DFT results

Compound & Symmetry & Functional & Result & measured \\
\hline
orthorhombic Cu2GeSe2Te & Cmc2_1 & HSE06+D3 & HSE06 maximum zone-center phonon frequency without the non-analytical term correction 304 1/cm; HSE06 intensity of the strongest IR band as a share of the total IR intensity 23 %; maximum IR mode intensity calculated with HSE06 125 km/mol per formula unit; total IR intensity per unit volume (HSE06) 4.04 km/mol per Å³ & - \\
SiS & Cmc21 & HSE06+D3 & HSE06 maximum zone-center phonon frequency without the non-analytical term correction 617 1/cm; HSE06 intensity of the strongest IR band as a share of the total IR intensity 85 %; maximum IR mode intensity calculated with HSE06 383 km/mol per formula unit; total IR intensity per unit volume (HSE06) 10.56 km/mol per Å³; ν (strongest IR line, HSE06) 491 1/cm & - \\
orthorhombic Sb4Se3 & Pnma & HSE06+D3 & HSE06 maximum zone-center phonon frequency without the non-analytical term correction 225 1/cm; HSE06 intensity of the strongest IR band as a share of the total IR intensity 16 %; maximum IR mode intensity calculated with HSE06 198 km/mol per formula unit; total IR intensity per unit volume (HSE06) 6.02 km/mol per Å³ & - \\
AlN & F-43m & HSE06 & HSE06 maximum zone-center phonon frequency without the non-analytical term correction 665 1/cm; maximum IR mode intensity calculated with HSE06 2070 km/mol per formula unit; total IR intensity per unit volume (HSE06) 99.54 km/mol per Å³; HSE06 intensity of the strongest IR band as a share of the total IR intensity 100 %; ν (strongest IR line, HSE06) 665 1/cm & AlN (F-43m): highest zone-centre phonon 646 cm⁻¹ (film, infrared spectroscopic ellipsometry) \\